DFT results

Calculations on Au2Ag3In (P-6m2) with SevenNet-l3i5 (machine-learned potential) yield a lowest optical phonon at the zone centre (negative if imaginary) of 25.30 cm⁻¹.
Calculations on magnesium zinc selenide (MgZnSe₂) (R3m, no. 160) (-1.5% biaxial strain in the (0001) plane) with DFT (PBEsol) yield a lowest optical phonon at the zone centre (negative if imaginary) of 48.11 cm⁻¹, a mean lattice thermal conductivity at 300 K of 11.67 W/(m K), a lattice thermal conductivity across the c axis at 300 K of 12.10 W/(m K), a lattice thermal conductivity along the c axis at 300 K of 10.82 W/(m K) and a mean lattice thermal conductivity at 300 K with a single isotope of each element of 12.22 W/(m K).
With DFT (r2SCAN), we obtain for aluminium phosphide (P4₂/mnm, no. 136) a lowest optical phonon at the zone centre (negative if imaginary) of 50.61 cm⁻¹, a mean electronic relative permittivity of 7.104 and a long-wavelength refractive index (mean over directions) of 2.665. Experiment gives AlP (F-43m) an electronic permittivity of 7.54 and a refractive index of 3.03 (near the band gap wavelength).
Calculations on Nb5Mn (Cmmm) with PET-OMat-S (machine-learned potential) yield a lowest optical phonon at the zone centre (negative if imaginary) of 114.1 cm⁻¹.
With MACE-MPA-0 (machine-learned potential), we obtain for SnPb₂SiO₈ (P2/m, no. 10) a lowest optical phonon at the zone centre (negative if imaginary) of -151.2 cm⁻¹.
With DFT (PBEsol), we obtain for BaSrTe2 (R3m) a lowest optical phonon at the zone centre (negative if imaginary) of 75.58 cm⁻¹.
Calculations on gallium tantalate (Cmmm, no. 65) with DFT (PBEsol) yield a lowest optical phonon at the zone centre (negative if imaginary) of 97.09 cm⁻¹, a mean electronic relative permittivity of 5.155, a mean lattice thermal conductivity at 300 K of 15.77 W/(m K), a mean lattice thermal conductivity at 300 K with a single isotope of each element of 15.82 W/(m K) and a long-wavelength refractive index (mean over directions) of 2.271.
With rVV10, we obtain for ZrTiTe4 (P2/m) (+2.4% biaxial strain in the (100) plane) a lowest optical phonon at the zone centre (negative if imaginary) of 61.85 cm⁻¹.
Calculations on BaSb₂B₂O₇ (R32, no. 155) with DFT (PBEsol) yield a lowest optical phonon at the zone centre (negative if imaginary) of 63.12 cm⁻¹, a mean electronic relative permittivity of 4.349, a long-wavelength refractive index (mean over directions) of 2.085 and a birefringence (extraordinary less ordinary index) of -0.294.
Calculations on intermetallic Ti₂RhPtIn₂ (P6̄m2, no. 187) with SevenNet-l3i5 (machine-learned potential) yield a lowest optical phonon at the zone centre (negative if imaginary) of 38.59 cm⁻¹.
With PET-OMat-S (machine-learned potential), we obtain for YCuOS (P4/nmm, no. 129) a lowest optical phonon at the zone centre (negative if imaginary) of 54.27 cm⁻¹.
Calculations on indium telluride (In₂Te) (Cmcm, no. 63) with DFT (r2SCAN) yield a lowest optical phonon at the zone centre (negative if imaginary) of 23.89 cm⁻¹.
Calculations on silver calcium antimonide (Ag₄CaSb₂) (R3̄m, no. 166) with PET-OMat-S (machine-learned potential) yield a lowest optical phonon at the zone centre (negative if imaginary) of 46.81 cm⁻¹.
With PET-OMAD-S (machine-learned potential), we obtain for Hg₄S₃Te (P3m1, no. 156) a lowest optical phonon at the zone centre (negative if imaginary) of 15.73 cm⁻¹.
With DFT (r2SCAN), we obtain for Zn5STe4 (R3m) (+2.25% shear strain between [11-20] and [0001]) a lowest optical phonon at the zone centre (negative if imaginary) of 31.27 cm⁻¹.
Calculations on tungsten molybdenum oxide (WMoO₆) (R3m, no. 160) (at 6 GPa) with DFT (r2SCAN) yield a lowest optical phonon at the zone centre (negative if imaginary) of -109.7 cm⁻¹.
Calculations on intermetallic MnFe₂Co₃ (P4/mmm, no. 123) (-1.2% biaxial strain in the (110) plane) with MEAM (force field) yield a lowest optical phonon at the zone centre (negative if imaginary) of 144.0 cm⁻¹.
With DFT (PBEsol), we obtain for gadolinium copper oxide (GdCuO₂) (P6₃/mmc, no. 194) (at 3 GPa) a lowest optical phonon at the zone centre (negative if imaginary) of 23.71 cm⁻¹.
Calculations on zinc zirconate (Pnma, no. 62) with DFT (r2SCAN) yield a lowest optical phonon at the zone centre (negative if imaginary) of -53.96 cm⁻¹, a mean electronic relative permittivity of 4.812 and a long-wavelength refractive index (mean over directions) of 2.194.
With DFT (r2SCAN), we obtain for In₃AsSb₂ (I4̄m2, no. 119) a lowest optical phonon at the zone centre (negative if imaginary) of 40.35 cm⁻¹, a mean lattice thermal conductivity at 300 K of 11.31 W/(m K), a lattice thermal conductivity across the c axis at 300 K of 11.96 W/(m K), a lattice thermal conductivity along the c axis at 300 K of 10.01 W/(m K) and a mean lattice thermal conductivity at 300 K with a single isotope of each element of 11.36 W/(m K).
With PET-MAD-S 1.6 (machine-learned potential), we obtain for HgMg₂S₂Te (P3m1, no. 156) a lowest optical phonon at the zone centre (negative if imaginary) of 19.70 cm⁻¹.
Calculations on CuB2O4 (C2/c) with DFT (r2SCAN) (remark: not the ground state) yield a lowest optical phonon at the zone centre (negative if imaginary) of 144.1 cm⁻¹.
Calculations on chromium gallium carbide (R3m, no. 160) with MACE-MPA-0 (machine-learned potential) yield a lowest optical phonon at the zone centre (negative if imaginary) of 101.5 cm⁻¹.
Calculations on Hf2N2Se (P63/mmc) with r²SCAN+D3(BJ) yield a lowest optical phonon at the zone centre (negative if imaginary) of 53.28 cm⁻¹, a mean electronic relative permittivity of 8.602, a long-wavelength refractive index (mean over directions) of 2.933 and a birefringence (extraordinary less ordinary index) of 0.108.